At the time-dependent r2SCAN level, hcp Al shows a main peak of electron energy loss by TDDFT of 15.5 eV.
At the optB86b-vdW level, hexagonal TlBiS$_2$ (space group P$\bar{6}$m2) shows a density of 7.32 g/cm³.
At the r2SCAN level, LiZnP (space group P4/nmm) shows a volume of 16.0 Å³ per atom. Measurements on LiZnP (F-43m) find a volume of 16.08 Å³/atom (diffraction).
At the PBEsol level, α-PbSnF$_4$ shows a density of 6.93 g/cm³. In the lab, it shows a density of 6.57 g/cm³ (tetragonal, X-ray density).
According to r2SCAN+rVV10, orthorhombic Rb$_2$Pd$_3$S$_4$ (space group Fmmm) has an energy of formation of -0.85 eV per atom.
At the r2SCAN level, orthorhombic Zn(SeCN)$_2$ (space group P2$_1$2$_1$2$_1$) shows a volume of 23.0 Å³ per atom.
At the r2SCAN+rVV10 level, orthorhombic Pb$_3$Ti$_2$O$_7$ (space group Imm2) shows a net moment of 0.00 μB per atom.
According to PBEsol, orthorhombic NiHgIn$_4$ (space group Cmmm) has a net moment of 0.00 μB per atom.
According to linear response in PBEsol, orthorhombic Ra$_5$Ba (space group Cmmm) has an electron-phonon coupling λ of 0.26.
According to r2SCAN, monoclinic P$_4$O$_9$ (space group Pm) has an energy of formation of -2.00 eV per atom.
At the phonons alone in r2SCAN, at 300 K level, tetragonal CsIrAs (space group P4/nmm) shows a mean free path of electrons at 300 K in r2SCAN of 10.2 nm.
According to PET-OMAD, harmonic, on a structure that the potential relaxed and DFT didn't, monoclinic In$_2$S$_3$ (space group Cm) (element: In) has a lowest optical phonon at Γ (negative if imaginary) by a learned potential of 5 cm⁻¹, a highest phonon at Γ without the LO shift by a learned potential of 349 cm⁻¹, a lowest phonon among the waves that double the cell (negative if imaginary) by a learned potential of -11 cm⁻¹ and a top of the phonon spectrum by a learned potential of 358 cm⁻¹. When In2S3 (beta, I41/amd) is measured, the highest zone-centre phonon is 368 cm⁻¹ (300 K, Raman).
At the HSE06 level, monoclinic KBiO$_2$ (space group C2/c) (remark: without LO-TO splitting) shows a top optical phonon of 561 cm⁻¹.
According to PBEsol, monoclinic SrBiSb (space group P2$_1$/m) has a coherence length without defects of 1216 nm, a product of λ and the phonons' mean square energy of 37 meV², a spread of the superconducting gap over the Fermi surface of 136 %, a London penetration depth without defects of 57 nm and a logarithmic mean energy of the phonons that couple of 6.1 meV.
At the r2SCAN level, tetragonal SrRh$_2$Ge$_2$ (space group I4/mmm) shows a net moment of 0.00 μB per atom.
According to r2SCAN, ScZrBeAl3 (space group R-3m) has an energy of formation of -0.47 eV per atom.
At the r2SCAN level, Li2PbBi (space group Fm-3m) shows a volume of 23.0 Å³ per atom.
According to r2SCAN+D4, orthorhombic Cu$_2$GeTe$_3$ (space group Imm2) has a net moment of 0.00 μB per atom.
At the r2SCAN, with polar phonons by Feynman's polaron level, tetragonal GeO$_2$ shows a mass of the electrons' large polaron of 0.328 mₑ and a mass of the holes' large polaron of 2.239 mₑ.
At the r2SCAN level, orthorhombic Tl$_2$Te$_2$Se (space group Pnma) shows a calculated least direct gap of 0.84 eV.
At the r2SCAN, averaged at 300 K level, orthorhombic Zn$_4$AlPS$_4$ (space group Imm2) shows a mean hole mass of 0.55 mₑ.
According to r2SCAN, for the best-conducting or the mean polarisation, RhPtZn2 (space group Fm-3m) has an energy of the lowest plasmon for the best-conducting or the mean polarisation of 19.43 eV.
At the r2SCAN, of the electrons alone, at long wavelengths level, KLa4Ti3NbO15 (space group P-3) shows a refractive index of 2.335 and a birefringence of 0.107.
At the r2SCAN level, La4PtZn (space group Pmn21) shows a density of 7.64 g/cm³, an energy above competing phases of 33 meV/atom, a cohesive energy of 4.37 eV/atom and a states at Fermi level of 1.03 per eV per atom.
At the Boltzmann equation in r2SCAN level, Y2O3 (space group R-3c) (temperature: 300) shows a mean lattice thermal conductivity in r2SCAN at 300 K of 13.3 W/(m K). In experiments on Y2O3 (Ia-3), the thermal conductivity is 14 W/(m K) (293 K).
According to r2SCAN+rVV10, Cs2TeI4 (space group P4/mmm) has a volume of 51.0 Å³ per atom.
According to r2SCAN, from the optical spectrum, trigonal K$_7$Sr$_2$P (space group P$\bar{3}$m1) has a plasma energy of the free electrons of 3.30 eV.
At the HSE06 level, Ge7Si5 (space group P31m) shows a calculated band gap of 0.79 eV.
According to r2SCAN+rVV10, rhombohedral Ca$_2$PCl (space group R$\bar{3}$m) has a calculated Kane energy of the transition across the least direct gap of 1.01 eV.
At the r2SCAN, of the electrons alone, at long wavelengths level, monoclinic Hg(IO$_3$)$_2$ (space group P2$_1$/c) shows a birefringence of 0.159 and a refractive index of 2.198.
At the r2SCAN, of the electrons alone, at long wavelengths level, LiSrAs (space group Pnma) shows a birefringence of 0.053 and a refractive index of 2.764.
According to PBEsol, tetragonal Ca$_2$Mg$_2$Zn (space group I4/mmm) (wavelength: 250, thickness: 10) has a yellowness b* of 6, a chroma C* of 6, a share of sunlight that a flat surface absorbs of 25 %, a transmittance of daylight through a film 10 nm thick of 40 %, a width of the hyperbolic range of photon energy of 0.00 eV and a contrast of the reflectance between polarisations at 250 nm of 9 points.